Computed values

Q: What does PBEsol give for Si5C4Sn (R3m) (10 GPa)?
A: The cell length a is 3.176 Å, the length of lattice vector c is 43.23 Å, the theoretical density is 4.052 g/cm3, the average nearest-neighbor distance is 1.873 Å, the shortest bond length from Sn to its first coordination sphere is 2.076 Å and the longest Sn bond length in the first coordination shell is 2.076 Å.

Task: estimate the WC result for Na6CTe (Pmmm).
Answer: lowest q = 0 optical phonon frequency ν_opt (minus sign if imaginary) -64.27 cm⁻¹

Q: What does revPBE+D3(BJ) give for cubic ZnSe?
A: The incompressibility is 66 GPa.
Experiment gives ZnSe (F-43m) a bulk modulus of 60 GPa (zincblende).

Q: What does LDA+U give for MgZnO2 (P-4m2)?
A: The cell volume per atom is 11.5 A^3/atom.

Q: What does PET-OMAD-S (machine-learned potential) give for low cristobalite (SiO2)?
A: The cell volume per atom is 14.9 A^3/atom.
Measurements on SiO2 (P41212) find a volume of 14.35 Å³/atom (diffraction).

Task: estimate the PBE result for a 2D slab of bismuth telluride Bi2Te3 (+0.75% in-plane biaxial strain).
Answer: electron affinity (EA) 4.59 eV

Q: What does PBEsol give for L12 Fe3Ni (Pm-3m) (remark: doubtful)?
A: The net magnetic moment μ is 1.51 Bohr magnetons per atom.

Q: What does PET-MAD-S 1.6 (machine-learned potential) give for NaAlNBr (R3m) (1 GPa)?
A: The cell volume per atom is 22.3 A^3/atom.

Q: What does LDA give for Sn4Si4C5Ge3 (P3m1) (at 3 GPa)?
A: The electronic density of states near the Fermi level (within about 0.4 eV) is 0.162 states/eV per atom.

Q: What does LDA give for the lanthanum yttrium oxide LaYO3 (P-3m1) (biaxial ε_∥ = +3.6%, (0001) plane)?
A: The elastic strain energy is 24.43 meV per atom and the ⟨σ_∥⟩ (tension positive) is 7.276 GPa.

Q: What does PET-MAD-S 1.6 (machine-learned potential) give for SnZnGe2N4 (Cm)?
A: The cell volume per atom is 13.4 A^3/atom.

Q: What does r2SCAN give for Hg3Zn3SeTe5 (P3m1) (+1% biaxial strain in the (0001) plane)?
A: The cell length a is 4.464 Å, the length of lattice vector c is 21.82 Å, the theoretical density is 6.679 g/cm3, the average nearest-neighbor distance is 2.686 Å, the shortest bond length from Hg to its first coordination sphere is 2.671 Å and the longest Hg bond length in the first coordination shell is 2.817 Å.

Task: estimate the PBE result for the indium gallium phosphide InGaP2 (P3m1) (biaxial ε_∥ = -2.25%, (10-10) plane).
Answer: cell volume per atom 22.9 A^3/atom

Task: estimate the PET-OMAD-S (machine-learned potential) result for Cs2PbBrI5 (I4mm) (remark: without LO-TO splitting).
Answer: highest optical phonon frequency at Γ 133 cm⁻¹

Q: What does SevenNet-l3i5 (machine-learned potential) give for intermetallic MnCoPd3Ni3 (P-4m2) ([001] axis strained by +2%, remaining dimensions unchanged)?
A: The elastic strain energy is 3.739 meV per atom and the σ_uniaxial (tensile > 0) is 4.541 GPa.

Q: What does PBEsol give for the tungsten molybdenum nitride WMo5N6 (C2/m) (-2% uniaxial deformation along [010])?
A: The electronic density of states near the Fermi level (within about 0.4 eV) is 0.459 states/eV per atom, the elastic strain energy is 6.284 meV per atom and the σ_uniaxial (tensile > 0) is -10.50 GPa.

Q: What does r2SCAN give for GeSi7 (Pmm2)?
A: The lowest q = 0 optical phonon frequency ν_opt (minus sign if imaginary) is 116.6 cm⁻¹.

Q: What does PBE give for intermetallic ZrMoMn (Amm2)?
A: The net magnetic moment μ is 0.00 Bohr magnetons per atom.

Task: estimate the PBE result for 6H-perovskite LaBa3Ru2O9.
Answer: formation energy -2.19 eV/atom

Task: estimate the LDA result for Ca2SbH (P-6m2) (6 GPa).
Answer: cell volume per atom 27.4 A^3/atom

Task: estimate the PW91 result for a sheet of CaMg2I6.
Answer: electron affinity (EA) 2.79 eV

Task: estimate the HSE06@PBE result for ferroelectric LiNbO3 (R3c).
Answer: computed band-gap energy 5.46 eV
In the lab, LiNbO3 (R3c) shows a band gap of 4.0 eV (approximate value).

Task: estimate the LDA result for Si3Ge3N8 (Pm) (biaxial ε_∥ = -0.5%, (001) plane).
Answer: average electron effective mass 0.45 m_0

Task: estimate the PBEsol result for a 2D slab of C (uniaxial ΔL/L_0 = +1% along the in-plane direction orthogonal to a shortest lattice vector).
Answer: computed band-gap energy 0.00 eV